| compound | space group | theory | remark | result | measured |
|---|---|---|---|---|---|
| orthorhombic ZrNb3AlN5 | Imm2 | TM | doubtful: it includes the strain energy of another functional's geometry | formation energy per atom -1.2 eV/atom | - |
| orthorhombic Cs2SeS2 | Cmc2_1 | hybrid DFT (HSE06) | - | lattice parameter a 7.885 angstrom; unit-cell edge length b 11.15 angstrom; lattice parameter c 8.342 angstrom; mass density 3.702 g/cm^3; mean NN distance 2.747 angstrom; shortest S–neighbor distance in the first coordination shell 2.214 angstrom | - |
| tetragonal LaIrGa5 | P4/mmm | DFT (r2SCAN) | - | average volume per atom 19 Å3/atom | - |
| monoclinic strontium copper tungstate (Sr2CuWO6) | C2/m | DFT-PBEsol | - | average volume per atom 12 Å3/atom | Sr2CuWO6 (I4/m): volume = 12.32 Å³/atom (diffraction) |